Pb4S3O, sheet
functional: SCAN
valence band maximum below the vacuum level: 4.1 eV

cubic K3SbS4 (I-43m), (001) facet, thickness t = 15.3 Å
functional: PW91
valence band maximum below the vacuum level: 5.5 eV

massicot (PbO), 2D sheet, 3-layer slab
functional: PBE+D3(BJ)
valence band maximum below the vacuum level: 4.7 eV

MnPtS4, 2D sheet
functional: HSEsol
valence band maximum below the vacuum level: 6.6 eV

monoclinic Na2Bi2S3Te (Cm), (010) facet, thickness t = 10.4 Å
functional: PBE
valence band maximum below the vacuum level: 4.7 eV

monoclinic AlGaAs2 (Cm), (010) facet, thickness t = 11.9 Å
functional: HSE06@PBE
valence band maximum below the vacuum level: 5.6 eV

rhombohedral BiSb7Te12 (R3m), 2D sheet, 2-layer slab
functional: RPBE+D3
valence band maximum below the vacuum level: 4.5 eV

orthorhombic BaHfTe3 (Pnma), (100) facet, thickness t = 4.0 Å
functional: PBE0@PBE
valence band maximum below the vacuum level: 5.4 eV

rhombohedral PbSnS2 (R-3m), (10-10) facet, thickness t = 5.9 Å
functional: HSE06@PBE
valence band maximum below the vacuum level: 4.8 eV

hexagonal WS2 (P63/mmc), 2D sheet, 5-layer slab
functional: HSE06@PBE
valence band maximum below the vacuum level: 5.2 eV
observed: WS2 (R3m): ionisation energy 5.74 eV (film, 1 layer)

orthorhombic InB2Sb3 (Imm2), (100) facet, thickness t = 7.9 Å
functional: PBE
valence band maximum below the vacuum level: 4.6 eV

rhombohedral Sb2Te3 (R-3m), 2D sheet, 2-layer slab
functional: PW91
valence band maximum below the vacuum level: 3.9 eV

β-Sn3N4, (0001) facet, thickness t = 3.5 Å
functional: PBE
valence band maximum below the vacuum level: 6.1 eV
observed: Sn3N4 (Fd-3m): ionisation energy 5.9 eV (film)

rhombohedral Na5Cl4Br (R-3m), (11-20) facet, thickness t = 4.0 Å
functional: PBEsol
valence band maximum below the vacuum level: 6.3 eV

rhombohedral Sn2GeSe6 (R-3), 2D sheet, 3-layer slab
functional: PBE+D3(BJ)
valence band maximum below the vacuum level: 5.8 eV

rhombohedral YAlO3 (R-3c), (11-20) facet, thickness t = 7.9 Å
functional: PBEsol
valence band maximum below the vacuum level: 6.5 eV

CuPt-ordered Ga2PAs (R3m), (11-20) surface, 9.8 Å film
functional: PBE
valence band maximum below the vacuum level: 5.1 eV

Al2CS (R-3m), (11-20) surface, 6.4 Å film
functional: PBE
valence band maximum below the vacuum level: 4.7 eV

monoclinic HfTiO4 (P21/m), (010) facet, thickness t = 5.5 Å
functional: PBE
valence band maximum below the vacuum level: 7.4 eV

WMo2S2Se4 (Cm), sheet, 1 layer
functional: HSE06@PBE
valence band maximum below the vacuum level: 5.5 eV

MoS2, Nb_Mo center in a sheet, 1 out of 12
functional: HSE06
valence band maximum below the vacuum level: 6.3 eV

Si2N2O (Cmc21), (010) surface, 5.5 Å film
functional: PBEsol
valence band maximum below the vacuum level: 6.4 eV

LaLuO3 (P3m1), (11-20) surface, 3.8 Å film
functional: PBE
valence band maximum below the vacuum level: 4.6 eV

ZnAl2P2I2 (Fmm2), sheet, 2 layers
functional: PBE+D3(BJ)
remark: doubtful
valence band maximum below the vacuum level: 4.9 eV